Calculated properties

1. cubic BaFeO3: HISS magnetization M 0.80 μB/atom [experiment: saturation moment per atom = 0.7 μB (cubic perovskite, powder, in a saturating field, magnetisation)]
2. FeNi5Te6 (R-3): r²SCAN (remark: doubtful) magnetization M 0.19 μB/atom
3. Cu10CoNi (I4/mmm), lattice parameters set to Ir10CoNi values: GGA-PBEsol magnetization M 0.18 μB/atom
4. BaMnNiAs2 (F222): vdW-DF-cx magnetization M 0.57 μB/atom
5. TaFe2Ni (P4/mmm), at 2.5 GPa: AM05 magnetization M 0.65 μB/atom
6. Ba2LaRuO6 (P-1), at 16 GPa: MS-B86bl (remark: not the ground state) magnetization M 0.30 μB/atom
7. K2SrNi2S4 (C2/m): HSE magnetization M 0.44 μB/atom
8. Hf2CrN (Immm): LDA magnetization M 0.00 μB/atom
9. Na4Ni5Pd (Cm): SOGGA magnetization M 0.19 μB/atom
10. TiAg3 (P63/mmc), ε_biax = -1% in the (0001) plane: r2SCAN-L magnetization M 0.38 μB/atom
11. YCo2Ni2Sn (Cmmm): LDA magnetization M 0.33 μB/atom
12. NbReSe2Te2 (P3m1): rVV10 (remark: doubtful: two programs disagree under rVV10) magnetization M 0.02 μB/atom